DFT results

MgTiO3 (Pm-3m, #221), at 8 GPa by PBEsol => lattice constant a 3.754 Å, density 3.771 g/cm³, mean distance to the nearest neighbour 2.033 Å, mean distance from the Mg site to its 12 nearest neighbours 2.655 Å; vs measured: MgTiO3 (hexagonal, R-3) at ambient pressure: density = 3.85 g/cm³ (298 K)
K2HfF6 (C2/c, #15), +2% biaxial strain in the (001) plane by PBEsol => lattice constant a 6.647 Å, lattice constant b 11.63 Å, lattice constant c 6.748 Å, density 4.721 g/cm³, mean distance to the nearest neighbour 2.204 Å, shortest distance from Hf to its first shell of neighbours 2.032 Å; vs measured: K2HfF6 (C2/c): a = 6.592, b = 11.485, c = 6.91 Å (diffraction, on the paper's own axes); unstrained K2HfF6 (C2/c): density = 4.76 g/cm³
ordered Ga0.2Al0.8N (Imm2, #44) by PBEsol => lattice constant a 3.113 Å, lattice constant b 15.56 Å, lattice constant c 4.398 Å, density 3.860 g/cm³, mean distance to the nearest neighbour 1.897 Å
Sr2IrO4 (I4/mmm, #139), at 4.5 GPa by PBE => lattice constant a 3.918 Å, lattice constant c 12.61 Å, density 7.406 g/cm³, mean distance to the nearest neighbour 2.113 Å, shortest distance from Ir to its first shell of neighbours 1.959 Å, longest distance from Ir to its first shell of neighbours 2.066 Å; vs measured: Sr2IrO4 (K2MgF4 type, I4/mmm) at ambient pressure: a = 3.89, c = 12.92 Å
Pb8C7Ge (P3m1, #156), at 2 GPa by rev-vdW-DF2 => lattice constant a 3.752 Å, lattice constant c 25.94 Å, density 9.525 g/cm³, mean distance to the nearest neighbour 2.323 Å, shortest distance from Ge to its first shell of neighbours 2.761 Å, longest distance from Ge to its first shell of neighbours 2.844 Å
CdZnSnO4 (Pmma, #51), -1.5% uniaxial strain along [001] by PBEsol => lattice constant a 6.205 Å, lattice constant b 3.284 Å, lattice constant c 8.816 Å, density 6.664 g/cm³, mean distance to the nearest neighbour 2.030 Å, shortest distance from Sn to its first shell of neighbours 1.979 Å
MnPTe3 (C2/m), -1% biaxial strain in the (001) plane by rev-vdW-DF2 => lattice constant a 7.244 Å, lattice constant b 11.05 Å, lattice constant c 6.912 Å, density 6.013 g/cm³, mean distance to the nearest neighbour 2.487 Å, shortest distance from P to its first shell of neighbours 2.195 Å
SnSiO4 (Pmmm), at 5 GPa by r2SCAN => lattice constant a 2.936 Å, lattice constant b 6.299 Å, lattice constant c 6.413 Å, density 5.903 g/cm³, mean distance to the nearest neighbour 1.861 Å
WSiC2 (R3m, #160), +2.25% uniaxial strain along [0001] by PBEsol => lattice constant a 3.075 Å, lattice constant c 17.12 Å, density 8.382 g/cm³, mean distance to the nearest neighbour 1.937 Å, shortest distance from W to its first shell of neighbours 2.030 Å, longest distance from W to its first shell of neighbours 2.161 Å
ordered GeS0.5Se0.5 (Pmn21, #31), -3% biaxial strain in the (010) plane by rev-vdW-DF2 => lattice constant a 3.672 Å, lattice constant b 21.82 Å, lattice constant c 4.233 Å, density 5.019 g/cm³, mean distance to the nearest neighbour 2.491 Å, shortest distance from Ge to its first shell of neighbours 2.449 Å
GeSi2O6 (C222), +1% uniaxial strain along [001] by PBE => lattice constant a 5.178 Å, lattice constant b 9.095 Å, lattice constant c 5.782 Å, density 2.742 g/cm³, mean distance to the nearest neighbour 1.648 Å, mean transverse strain -0.434 %
CoPtNi2Si4 (Pm, #6), -1% uniaxial strain along [001] by r2SCAN => lattice constant a 5.179 Å, lattice constant b 3.389 Å, lattice constant c 5.728 Å, density 7.990 g/cm³, mean distance to the nearest neighbour 2.292 Å, shortest distance from Ni to its first shell of neighbours 2.235 Å
rock-salt RbCl (Fm-3m), at 6 GPa by r2SCAN => lattice constant a 6.167 Å, density 3.425 g/cm³, mean distance to the nearest neighbour 3.083 Å, shortest distance from Cl to its first shell of neighbours 3.083 Å, longest distance from Cl to its first shell of neighbours 3.083 Å, change in volume -18.84 %; vs measured: RbCl (Fm-3m) at ambient pressure: a = 6.581 Å (298 K); RbCl (rock salt, Fm-3m) at ambient pressure: density = 2.797 g/cm³ (300 K, X-ray density)
AgInCl4 (C2/m, #12), +0.75% biaxial strain in the (100) plane by PBE+D3(BJ) => lattice constant a 11.77 Å, lattice constant b 3.847 Å, lattice constant c 6.865 Å, density 3.987 g/cm³, mean distance to the nearest neighbour 2.566 Å, shortest distance from In to its first shell of neighbours 2.480 Å
W2MoSi6 (C222, #21) by PBEsol => lattice constant a 4.573 Å, lattice constant b 7.930 Å, lattice constant c 6.590 Å, density 8.784 g/cm³, mean distance to the nearest neighbour 2.555 Å, shortest distance from Si to its first shell of neighbours 2.548 Å
In3AlN4 (Pm), -0.75% biaxial strain in the (100) plane by r2SCAN => lattice constant a 5.585 Å, lattice constant b 3.394 Å, lattice constant c 5.927 Å, density 6.318 g/cm³, mean distance to the nearest neighbour 2.015 Å, shortest distance from N to its first shell of neighbours 1.884 Å
WPBr (P-6m2, #187) by rev-vdW-DF2 => lattice constant a 3.191 Å, lattice constant c 12.52 Å, density 8.871 g/cm³, mean distance to the nearest neighbour 2.559 Å
Pb2Cd3S4Se (Imm2, #44), +1.5% biaxial strain in the (001) plane by PBEsol => lattice constant a 4.305 Å, lattice constant b 4.360 Å, lattice constant c 31.18 Å, density 5.440 g/cm³, mean distance to the nearest neighbour 2.638 Å, shortest distance from Pb to its first shell of neighbours 2.815 Å
Mg2ZnO3 (P-3m1, #164), +0.8% uniaxial strain along [1-100] by r2SCAN => lattice constant a 3.005 Å, lattice constant c 7.292 Å, density 4.741 g/cm³, mean distance to the nearest neighbour 2.100 Å, shortest distance from Zn to its first shell of neighbours 2.133 Å, longest distance from Zn to its first shell of neighbours 2.153 Å
Pb2TiSnO6 (Amm2, #38) by PBE => lattice constant a 3.994 Å, lattice constant b 7.990 Å, lattice constant c 8.667 Å, density 8.129 g/cm³, mean distance to the nearest neighbour 2.047 Å, shortest distance from Ti to its first shell of neighbours 1.772 Å
LiPb (P4/mmm, #123) by PBEsol (remark: doubtful: the k-mesh, or the interpolation on it, may be too coarse) => lattice constant a 3.475 Å, lattice constant c 3.582 Å
CoNiGeSi (P21), -2% biaxial strain in the (001) plane by PBEsol => lattice constant a 4.415 Å, lattice constant b 4.435 Å, lattice constant c 4.628 Å, density 8.004 g/cm³, mean distance to the nearest neighbour 2.312 Å, shortest distance from Co to its first shell of neighbours 2.281 Å
Co5SiC2 (I4/mcm) by PBE => lattice constant a 5.548 Å, lattice constant c 9.559 Å
ZrSi5C3Ge3 (Pm, #6) by PBEsol => lattice constant a 7.499 Å, lattice constant b 3.022 Å, lattice constant c 8.414 Å, density 4.383 g/cm³, mean distance to the nearest neighbour 2.055 Å, β of the conventional cell 105.2 °